Formula  Symmetry  System  observed  Theory  Remark  Result
CrB-type NbB  -  -  volume = 11.39 Å³/atom (diffraction)  rev-vdW-DF2  -  average volume per atom 11.4 Å3/atom
monoclinic ZrO<sub>2</sub> (-111) surface without adsorbates  -  etch step PF3(g) → F (on 1 Zr) + PF2 (on 1 O and 2 Zr) (PF3 breaking its P-F bond), 1.33 nm² cell  -  RPBE//r²SCAN+rVV10  not checked against measurements  reaction energy ΔE<sub>r</sub> (product relative to isolated reactants) -0.32 eV
an isolated pair of neutral N and Pd atoms  -  lowest electronic state found, head-on collision, by centre-of-mass energy  -  scalar-relativistic CCSD(T)  not checked against measurements  classical turning point at 1 eV 1.426 Å; classical turning point at 3 eV 1.354 Å; classical turning point at 10 eV 1.214 Å; classical turning point at 30 eV 1.034 Å; classical turning point at 100 eV 0.818 Å; classical turning point at 300 eV 0.632 Å
GaN  P6<sub>3</sub>mc, No. 186  Ga-site B at an a+c mixed threading dislocation (TMD), Burgers vector 1/3⟨11-23⟩, line along [0001], glide plane (1-100), lowest core structure found, one defect per 10.4 Å of line  -  dielectric-dependent r²SCAN hybrid on r²SCAN geometries  the same calculation in r2SCAN missed its lab check in Si; may not be converged with the cell's size  binding energy to the dislocation in charge state 0 (positive = attractive) 2.77 eV
aqueous reaction Si(OSiH<sub>3</sub>)(OH)<sub>2</sub>-CH<sub>3</sub> + H2O (Si–C cleavage, low-k organosilicate cluster model)  -  3 further explicit waters, in pure water, associative path  -  ωB97M-V/SMD//B3LYP-D4  this method missed its lab check; the change with temperature is unreliable; a lower path may exist  effective activation Gibbs energy at 80 °C (maximum rise above the lowest preceding minimum, reactants included) 209.6 kJ mol⁻¹; log10 of the Eyring rate constant per bond (s⁻¹) in pure water at 80 °C -18.1; effective activation Gibbs energy at 160 °C (maximum rise above the lowest preceding minimum, reactants included) 224.6 kJ mol⁻¹; log10 of the Eyring rate constant per bond (s⁻¹) in pure water at 160 °C -14.1
hydroxylated monoclinic HfO<sub>2</sub>(-111) with terminal and bridging OH densities of 2.3 and 2.3 nm⁻² respectively  -  band of the bend of OH bonded to two Hf (the 3rd highest in wavenumber of 3 such; one mode per cell) at the reacting site after the step OH* + EtSH → SEt* + H2O, 1.3 nm² cell  -  rev-vdW-DF2  not checked against measurements; the product may have lower forms  I<sub>IR</sub> per cell (E ⊥ surface) 3.8 km/mol
pristine copper (111) substrate  -  surface Cu atom (bonded to 9 Cu, and to N of the adsorbate; 0.2 Å above the adsorbate-free surface's top heavy atom; one of 2 alike) beside the adsorbed product of the step Ti(NMe2)4 → Ti(NMe2)3* + NMe2*, coverage 1.14 per nm²  -  r²SCAN ΔSCF on r²SCAN+rVV10 geometries  its lab check passed, but had no case like this; the product may have lower forms  Cu 2p3/2 BE (vs. E<sub>F</sub>, one-point calibration to experiment) 932.45 eV; Cu 2p3/2 CLS relative to the substrate component -0.36 eV; initial-state component of the Cu 2p3/2 binding energy shift with respect to the substrate line -0.22 eV; core-hole screening contribution to the Cu 2p3/2 BE shift relative to the substrate signal -0.14 eV
gas-phase dissociation AlMe(OAc)⁺ → AlMe + OAc⁺ (rearranged)  -  -  -  ωB97M-V//ωB97X-D3(BJ)  not checked against measurements  dissociation energy D_0 5.90 eV
the reaction BH2OC(CF3)(CHC(CF3)(O))* → BHOC(CF3)(CHC(CF3)(O))* + H* on Ir(211)  -  -  -  harmonic transition-state theory on rev-vdW-DF2  this method missed its lab check on barriers; a bond is so stretched that an adsorbate may be little more than its pieces; the barrier may be far too high, as the path may not begin at the reactant's lowest pose  log10 of the forward rate coefficient in s⁻¹ at 200 °C 8.5; log10 of the forward rate coefficient in s⁻¹ at 300 °C 9.2; log10 of the forward rate coefficient in s⁻¹ at 400 °C 9.7
clean (110) surface of RuAl  -  surface Ru atom (bonded to H, 6 Al and 4 Ru; level with the adsorbate-free surface's top heavy atom; one of 2 alike) beside reacted PH3 (split into HP (on Ru) and 2 × H (on Ru)), coverage 1.00 per nm²  -  r²SCAN ΔSCF on r²SCAN+rVV10 geometries  its lab check passed, but had no case like this; other products may be lower  Ru 3d5/2 CLS relative to the substrate component -0.05 eV; initial-state component of the Ru 3d5/2 binding energy shift with respect to the substrate line 0.04 eV; core-hole screening contribution to the Ru 3d5/2 BE shift relative to the substrate signal -0.09 eV
elementary step TiH(NH<sub>2</sub>)Cl* → TiH(NH<sub>2</sub>)* + Cl* at the N/Ti-terminated (100) surface of TiN  -  -  -  RPBE//rev-vdW-DF2  this method puts whole depositions too far uphill  reaction energy for separately adsorbed reactants and products 1.01 eV
α-cristobalite SiO<sub>2</sub>(101) with a single-silanol density of 4.9 nm⁻²  -  band of the bend of OH bonded to Si (mixed with the motion of the slab's own bonds; the higher in wavenumber of 2 such; one mode per cell) at the reacting site before the step O-H* + Si(nPr)Cl3 → O-SiCl3* + C3H8, 1.6 nm² cell  -  r²SCAN+rVV10  such values missed their lab check in r2SCAN+rVV10  harmonic vibrational wavenumber ν̃ 981 cm⁻¹